## WMoO6 (P4mm), -1% biaxial strain in the (001) plane
PBEsol results
cell length a: 5.251 Å
lattice constant c: 4.004 Å
density: 5.652 g/cm3
average nearest-neighbour interatomic distance: 1.807 Å
shortest O–X distance (X in the first shell): 1.713 Å
longest O–neighbour distance in the first coordination sphere: 1.888 Å

## SnSi2CGe2 (Cm, #8), -1.2% (001) biaxial strain
PBE results
remark: doubtful
N(E) within ~0.2 eV of EF: 0.190 states/eV per atom

## RbAgO (I4/mmm), on the lattice of CsAgO
PBEsol results
average nearest-neighbour interatomic distance: 2.318 Å
average distance from the Rb site to its 4 nearest neighbors: 2.974 Å

## ordered Sn0.25Si0.25Ge0.5O2 (C2/m, #12), C2/m ordering, 67% unlike pairs
r2SCAN results
configurational energy (P-1 ordering taken as zero): -11.06 meV atom⁻¹

## PbGe15 (P3m1, #156)
GFN1-xTB (tight binding) results
N(E) within ~0.4 eV of EF: 0.100 states/eV per atom
polycrystalline shear modulus in the Voigt-Reuss-Hill approximation: 26.85 GPa
isotropic Young's modulus in the Voigt–Reuss–Hill (VRH) scheme: 70.83 GPa
C11: 101.6 GPa
C12: 50.82 GPa
C13: 42.00 GPa

## SrPbZr2O6 (P4/mmm, #123), in the SrPbTi2O6 lattice
HSE06 results
theoretical min. direct gap: 4.827 eV

## ZnO (zinc monoxide)
TPSS results
average volume per atom: 12.2 Å^3/atom
experimental value: volume 11.90 Å³/atom (298 K, diffraction)

## RuPtIr4Si6 (I-42m)
LDA results
formation enthalpy: -0.34 eV atom⁻¹